## HfSnSe4 in P-3m1, selenium-site iodine (next to 3 Hf), 1 in 16
TPSS results
remark: doubtful: it includes the strain energy of another functional's geometry
substitution energy: 0.6 eV

## MgV2O6 in C2/m
r2SCAN meta-GGA results
lattice constant a: 9.741 Å
lattice constant b: 3.447 Å
lattice constant c: 7.014 Å
experimental value: a = 9.28, b = 3.501, c = 6.731 Å (powder, X-ray diffraction, on the paper's own axes)

## Pt2GeSi, (010)-cut slab, about 12 Å thick (on the ordered crystal's own axes), with Sn for the outermost Ge
DFT (PBEsol) results
mean distance to the nearest neighbour: 2.425 Å
height between the outermost atoms: 11.00 Å
distance from a replaced site to the nearest atom of the rest of the film: 2.694 Å

## TiNiCuZn in P4mm, (110) surface, 6.5 Å film
DFT (PBE) results
density of states within about 0.2 eV of the Fermi level: 0.771 states/eV per atom

## In4P3As in Amm2
HSEsol results
calculated widest gap near the Fermi level: 0.831 eV
calculated gap between filled and empty levels: 0.831 eV

## orthorhombic lead fluoride, (001)-oriented surface, 7.6 Å film
HSE06@PBE results
ionization energy: 7.4 eV

## NaScHgCd in P4mm, (110)-oriented surface, 9.8 Å film
PET-OMat-S (machine-learned potential) results
surface energy: 0.6 J/m2

## NbSb3O10 in Cm
DFT (PBEsol) results
formation energy: -1.6 eV/atom

## MgCdTe2 in R3m, (11-20)-oriented surface, 9.3 Å film
CHGNet 0.3.0 (machine-learned potential) results
surface energy: 0.1 J/m2

## Hf3ScGa2Al2 in C2/m
DFT (PBE) results
volume: 19 Å³/atom

## Pb2SSe in R-3m, (11-20) surface, 8.6 Å film
DFT (PBEsol) results
ionization energy: 4.6 eV

## Hf2ZrSe6 in C2/m, sheet, 3 layers
PET-OMat-S+D3(BJ) (machine-learned potential) results
cleavage energy: 0.5 J/m2

## ilmenite potassium metaantimonate, (11-20)-oriented surface, 10.8 Å film
PET-MAD-S 1.6 (machine-learned potential) results
surface energy: 0.8 J/m2

## Fe4Co in I4/mmm, (001)-oriented surface, 14.3 Å film
DFT (PBE) results
density of states within about 0.2 eV of the Fermi level: 0.982 states/eV per atom
spin polarisation near the Fermi level: -52.48 %
largest spin moment on one atom: 2.919 μB

## Pb2SeTe in R-3m, (11-20)-oriented surface, 9.0 Å film
r2SCAN meta-GGA results
electron affinity: 3.7 eV

## Zn3S2Se in P3m1, neutral Se vacancy, 24-atom cell
DFT (PBEsol) results
mean outward shift of the defect site's first shell of neighbours: -0.245 Å
largest shift of a host atom: 0.456 Å

## TiTaSi4 in Amm2, (010)-oriented surface, 5.3 Å film
r2SCAN meta-GGA results
calculated band gap: 0.0 eV

## SiGe7 in Cm, neutral germanium on the silicon site, 32-atom cell
DFT (PBEsol) results
density of states within about 0.4 eV of the Fermi level: 0.070 states/eV per atom

## lonsdaleite-type tin
r2SCAN meta-GGA results
remark: doubtful
density of states within about 0.2 eV of the Fermi level: 0.022 states/eV per atom

## GeSiCSn in R3m
PET-MAD-S 1.6 (machine-learned potential) results
formation energy: 0.3 eV/atom

## PdAs2 (palladium diarsenide) in C2/c, palladium-site gold, 1 in 18
DFT-LDA results
lattice constant a: 6.937 Å
lattice constant b: 6.178 Å
lattice constant c: 6.163 Å
mean distance from the doped site to its 4 nearest neighbours: 2.478 Å
change in volume per atom: 0.373 %

## TiSi2-type titanium digermanide, (100)-oriented surface, 6.2 Å film
r2SCAN meta-GGA results
surface energy: 1.6 J/m2

## LaCuOS (lanthanum copper oxysulfide) in P4/nmm
r2SCAN meta-GGA results
lattice constant a: 3.976 Å
lattice constant c: 8.529 Å
density: 6.170 g/cm³
mean distance to the nearest neighbour: 2.381 Å
shortest distance between two atoms: 2.357 Å
experimental value: a = 4, c = 8.53 Å, density = 6.14 g/cm³ (measured density)

## SnMoS4 in Cm, atomically thin sheet, 1 layer
PBE+D3(BJ) results
mean distance to the nearest neighbour: 2.452 Å
height between the outermost atoms: 3.137 Å
lattice constant a: 3.297 Å
lattice constant b: 6.244 Å

## MoPAs in Cmc21
DFT (PBE) results
volume: 16 Å³/atom

## HfO2 (hafnium oxide) in P42/nmc, (100)-oriented surface, 10.8 Å film
DFT (PBE) results
remark: doubtful: the cells may differ in a second way, such as a distortion that only some of them made, so their differences needn't come from the stated change
ionization energy: 5.9 eV

## LiCa4GaAs4 in Cm, (010)-oriented surface, 8.5 Å film
HSE06@PBE results
ionization energy: 4.1 eV

## MgTe (magnesium telluride), (10-10)-cut slab, about 12 Å thick
HSE06@PBE results
calculated smallest direct gap: 3.187 eV

## Ag2O3 (silver(III) oxide) in Fdd2, neutral silver vacancy, 30-atom cell
DFT (PBEsol) results
net spin moment of the cell: 3.001 μB

## Si3Ge2Sn in P3m1
DFT (PBEsol) results
formation energy: 0.1 eV/atom

## HgCdTe2 in P-4m2
DFT (PBEsol) results
remark: doubtful
elastic constant C44: 15.89 GPa
Poisson's ratio (Hill average): 0.379
longitudinal speed of sound in a polycrystal: 2.868 km/s
transverse speed of sound in a polycrystal: 1.266 km/s
elastic Debye temperature: 130.8 K

## GaAl3O6 in R-3, neutral aluminum vacancy (site 2 of 2), 40-atom cell, from the pure elements
DFT (PBE) results
formation energy: 10.7 eV